Computed values

Calculations on Al4Se4TeS in Pmm2 (-1.5% biaxial strain in the (100) plane) with DFT (PBEsol) yield a computed energy band gap of 2.22 eV. With mBEEF, we obtain for Ti₃Mo₃C₄ in P3m1, no. 156 (remark: doubtful: it includes the strain energy of another functional's geometry) a formation energy per atom of -0.24 eV per atom. With DFT (PBEsol), we obtain for Mg2Cd3S3Se2 in Imm2 (-1% uniaxial strain along [001]) a computed energy band gap of 1.34 eV. With SevenNet-l3i5+D3(BJ) (machine-learned potential), we obtain for Zn₂HgTe₃ in P1, no. 1 a cell volume per atom of 27.2 Å³ per atom. Calculations on ScHfAu4Si2 in Amm2 (-0.8% biaxial strain in the (001) plane) with HSE12s+SOC yield a computed energy band gap of 0.00 eV. Calculations on KLuFeCl₆ in P312, no. 149 with DFT (PBEsol) yield a formation energy per atom of -1.69 eV per atom. With hybrid DFT (HSE06), we obtain for ordered GeS₀.₆₂₅Se₀.₁₂₅Te₀.₂₅ in P2/m, no. 10 a computed energy band gap of 0.00 eV. With DFT (r2SCAN), we obtain for Rb₂KAg₃Sb₂ in R-3m, no. 166 (under biaxial strain of +2% in the (10-10) plane, other dimensions fixed) a strain energy of 3.642 meV/atom and an average of the two in-plane principal stresses (tension taken as positive) of 0.852 GPa. With SCAN, we obtain for Rb₂KAu₃Bi₂ in R-3m, no. 166 a computed smallest valence-to-conduction band gap at the same k-point of 1.440 eV. With DFT (r2SCAN), we obtain for Y3Co4As4 in Immm a N(E) within ~0.4 eV of EF of 0.644 states/eV per atom. Calculations on CrRh₆Ru in P4/mmm, no. 123 with SevenNet-l3i5 (machine-learned potential) yield an elastic stiffness c44 of 153.3 GPa, a Poisson's ratio (Voigt–Reuss–Hill average) of 0.321, a vL (polycrystal) of 5.886 km/s, a transverse sound velocity vt of the polycrystalline aggregate of 3.025 km/s and a Debye characteristic temperature from elastic data of 418.6 K. Calculations on CsAlSe₂ in C2/c, no. 15 with DFT (PBEsol) yield a cell volume per atom of 33.2 Å³ per atom. With hybrid DFT (HSE06), we obtain for PbHfSiO₅ in C2/c, no. 15 a formation energy per atom of -2.80 eV per atom. Calculations on TiSeS₄ in P2/m, no. 10 (under biaxial strain of -3.6% in the (100) plane, other dimensions fixed) with r²SCAN0 yield a computed smallest valence-to-conduction band gap at the same k-point of 1.798 eV and a median ħω of optical transitions of 4.420 eV. Calculations on Pd₃Fe₇ in C2/m, no. 12 (ferromagnetic order) with r²SCAN+rVV10 yield a magnetic moment of 2.18 μB/atom. Calculations on C6H4F8N2O6 in P-1 (+1.6% biaxial strain in the (100) plane) with r²SCAN+rVV10 yield a cell volume per atom of 10.4 Å³ per atom. Experiment gives unstrained C6H4F8N2O6 (P-1) a volume of 11.69 Å³/atom (293 K, diffraction).